Simulation summary

| crystal | space group | case | method | remark | calculated minimum direct band gap [eV] | measured |
|---|---|---|---|---|---|---|
| Cd<sub>2</sub>Zn<sub>3</sub>S<sub>4</sub>Se | R3m | - | r²SCAN+rVV10 | - | 1.685 | - |
| ordered AlAs<sub>0.5</sub>Sb<sub>0.5</sub> | P-4m2 | - | rSCAN | - | 1.030 | - |
| InGaN2 | P3m1 | +1.2% shear strain between [0001] and [1-100] | HSE06@PBE | - | 1.340 | In0.5Ga0.5N (alloy, wurtzite, P63mc): band gap 1.75 eV (film, 295 K, optical absorption) |
| InGa<sub>3</sub>TeSe<sub>3</sub> | P3m1 | +3% biaxial strain in the (0001) plane, other dimensions held | DFT-HSE06 | doubtful: the step to a band edge, which was taken from another method's bands, may not hold here | 0.514 | - |
| zirconium oxysulfide (ZrOS) | F-43m | - | PBE0@PBE | - | 3.702 | - |
| ordered Sn<sub>0.5</sub>Ge<sub>0.5</sub>O<sub>2</sub> | P2<sub>1</sub>/c | -0.5% biaxial strain in the (001) plane | DFT-PBE | - | 0.776 | - |
| ordered Ge<sub>0.5</sub>Si<sub>0.5</sub>O<sub>2</sub> | C2 | - | DFT-r2SCAN | - | 4.588 | - |
| lead titanate (PbTiO<sub>3</sub>) | R3m | +2% uniaxial strain along [0001] | GW (G0W0@PBE) | - | 3.909 | - |
| MgO | Fm-3m | - | B3LYP | - | 7.036 | band gap 7.7 eV (rock salt) |
| Li<sub>2</sub>TaNbO<sub>6</sub> | P4/m | - | DFT-r2SCAN | - | 2.746 | - |
| Zr<sub>2</sub>GeSiO<sub>8</sub> | P3 | - | DFT-r2SCAN | - | 5.217 | - |
| BST50 (BaSrTi<sub>2</sub>O<sub>6</sub>) | Cm | - | HSEsol | - | 4.018 | BaSrTi2O6 (alloy, Pm-3m): smallest direct gap 3.96 eV (film, optical transmittance) |
| K<sub>2</sub>PdC<sub>2</sub> | P-3m1 | - | revPBE | - | 1.463 | smallest direct gap 2.55 eV (powder, diffuse reflectance) |
| Ga<sub>5</sub>AlP<sub>2</sub>As<sub>4</sub> | R3 | at 2 GPa | DFT-r2SCAN | - | 1.449 | - |
| ordered K<sub>0.5</sub>Li<sub>0.5</sub>Te | P6<sub>3</sub>/mmc | - | DFT-HSE06 | - | 0.753 | - |
| Ba<sub>2</sub>ZrSnO<sub>6</sub> | Fm-3m | +2% biaxial strain in the (001) plane, other dimensions held | RPBE | - | 3.233 | unstrained BaZr0.5Sn0.5O3 (alloy, Pm-3m): band gap 4.2 eV (UV-vis diffuse reflectance at room temperature) |
| CuAu-ordered GaInP2 | P-4m2 | - | DFT-r2SCAN | - | 1.443 | Ga0.5In0.5P (alloy, F-43m): band gap 1.9 eV (298 K, direct, random alloy (disordered Ga/In)) |
| wurtzite indium nitride | P6<sub>3</sub>mc | +1.2% shear strain between [0001] and [1-100] | TASK | - | 0.484 | unstrained InN (wurtzite, P63mc): band gap 0.69 eV (0 K) |
| B1 sodium fluoride | - | - | GW (G0W0@PBE) | - | 11.10 | band gap 11.6 eV (NaCl structure) |
| B1 lead selenide | - | +1.6% biaxial strain in the (001) plane | GW (G0W0@PBE) | - | 0.840 | unstrained PbSe (rocksalt, Fm-3m): smallest direct gap 0.29 eV (300 K) |
| ZrSnO<sub>4</sub> | Pmn2<sub>1</sub> | - | HSE06@PBE | - | 3.726 | - |
| 4H-silicon carbide | P6<sub>3</sub>mc | +1% uniaxial strain along [0001] | DFT-HSE06 | - | 4.390 | unstrained SiC (3C, F-43m): smallest direct gap 6.0 eV (298 K) |
| HfSSe | R3m | - | r²SCAN+rVV10 | - | 1.266 | - |
| Cu2InGaTe4 | I-4 | +3% uniaxial strain along [001], other dimensions held | mBJ | - | 0.788 | Cu2InGaTe4 (alloy, I-42d): band gap 1.27 eV (film, optical absorption) |